CdHgTe<sub>2</sub> (P-4m2) was studied in Stillinger-Weber (force field) (remark: without LO-TO splitting), where its ω<sub>max</sub>(Γ) equals 194 cm-1.

CaPd<sub>2</sub>Si<sub>2</sub> (I4/mmm) was studied in DFT (PBE), where its out-of-plane (c-axis) ρλ product equals 11.71 10⁻¹⁶ Ω m².

Within r2SCAN meta-GGA, MgCuNiF6 (P-31c) is found to have a magnetization M of 0.33 Bohr magnetons per atom.

SnPbGe<sub>2</sub>Se<sub>4</sub> (Pm) (biaxial ε<sub>∥</sub> = +0.75%, (001) plane) was studied in rVV10, where its cell length a equals 4.557 Å, its cell parameter along the b axis equals 4.180 Å, its c lattice constant equals 11.62 Å, its density equals 5.904 g/cc, its average nearest-neighbor distance ⟨d<sub>NN</sub>⟩ equals 2.731 Å and its minimum first-shell distance around Se equals 2.583 Å.

TaPtS<sub>4</sub> (P2/m) was studied in optB86b-vdW, where its density of states N(E) averaged over approximately E<sub>F</sub> ± 0.2 eV equals 0.578 states/eV per atom.

W3MoO12 (P4/mmm) (-1% uniaxial strain along [001]) was studied in DFT (PBEsol), where its avg. transverse strain ε<sub>T</sub> equals 0.073 %.

ZrSiC2 (P63mc) (-0.75% biaxial strain in the (0001) plane) was studied in DFT (PBE), where its CBM effective mass equals 0.49 m₀.

La2InAl2Sb (Imm2) (-3% biaxial strain in the (001) plane) was studied in DFT (PBEsol), where its theoretical band gap equals 0.00 eV.

Within DFT (PBEsol), LaIrP (I41md) is found to have a density of states N(E) averaged over approximately E<sub>F</sub> ± 0.2 eV of 0.621 states/eV per atom.

Within DFT (PBEsol), MnZnS<sub>2</sub> (P-6m2) is found to have a mean atomic volume of 19.4 Å3/atom.

SrAgSF (P4/nmm) was studied in r2SCAN meta-GGA, where its mean atomic volume equals 18.9 Å3/atom.

CrMoN<sub>2</sub> (Pmm2) was studied in SevenNet-0 (machine-learned potential), where its lowest optical-branch frequency at the BZ center (negative for an imaginary mode) equals 126.7 cm-1.

Within GLLB-SC, a 2D sheet of arsenic(III) selenide (uniaxially strained by +1.2% along a shortest lattice vector) is found to have a theoretical band gap of 1.28 eV.

Within r2SCAN meta-GGA, PtCoNi2Si4 (Pm) (remark: doubtful: it includes the strain energy of another functional's geometry) is found to have a ΔE<sub>f</sub> of -0.52 eV per atom.

BaCaSi<sub>4</sub> (P-3m1) was studied in r²SCAN+rVV10, where its mean atomic volume equals 23.1 Å3/atom.

Within DFT (PBEsol), Mo6PtAl (Pm-3) is found to have a density of states N(E) averaged over approximately E<sub>F</sub> ± 0.2 eV of 0.517 states/eV per atom, a shear modulus (VRH average) of 129.9 GPa, an E<sub>Hill</sub> of 335.6 GPa, a single-crystal elastic constant C11 of 515.1 GPa, a single-crystal elastic constant C12 of 144.6 GPa and a single-crystal elastic constant C44 of 102.1 GPa.

Within DFT (PBE), AuSn<sub>8</sub>Sb (C222) (biaxial ε<sub>∥</sub> = +0.75%, (001) plane) is found to have a largest Au–ligand distance in the first coordination shell of 2.940 Å and a relative change in the (001) interplanar spacing of -0.797 %.

Within DFT (PBEsol), Pb<sub>2</sub>BiVO<sub>6</sub> (P4/mmm) (at 6 GPa) (remark: not the ground state) is found to have a mean atomic volume of 13.4 Å3/atom. In the lab, Pb2BiVO6 (Pc) at ambient pressure shows a volume of 16.36 Å³/atom (diffraction).

Within PBE+D3(BJ), Mo<sub>2</sub>SSe<sub>3</sub> (P-6m2) is found to have a ΔE<sub>f</sub> of -0.76 eV per atom.

HgZnSe2 (P3m1) was studied in DFT (PBE), where its mean atomic volume equals 27.1 Å3/atom.

Within Stillinger-Weber (force field), Cd5Zn3SSe7 (R3m) is found to have a bulk modulus B of 59 GPa.

Within DFT-LDA, alpha-Ta2C (P-3m1) (-1.2% biaxial strain in the (0001) plane) (remark: doubtful) is found to have a Fermi velocity averaged over the Fermi surface of 3.835 10⁵ m/s.

Within optB88-vdW, GeSi11 (R3) (remark: doubtful: it includes the strain energy of another functional's geometry) is found to have a ΔE<sub>f</sub> of 0.03 eV per atom.

RuCo<sub>2</sub>NiSi<sub>8</sub> (R3m) (under uniaxial strain of -3% in the [11-20] direction) was studied in r2SCAN meta-GGA, where its density of states N(E) averaged over approximately E<sub>F</sub> ± 0.4 eV equals 0.284 states/eV per atom, its energy relative to the unstrained structure equals 5.765 meV per atom and its uniaxial stress (tension positive) equals -4.517 GPa.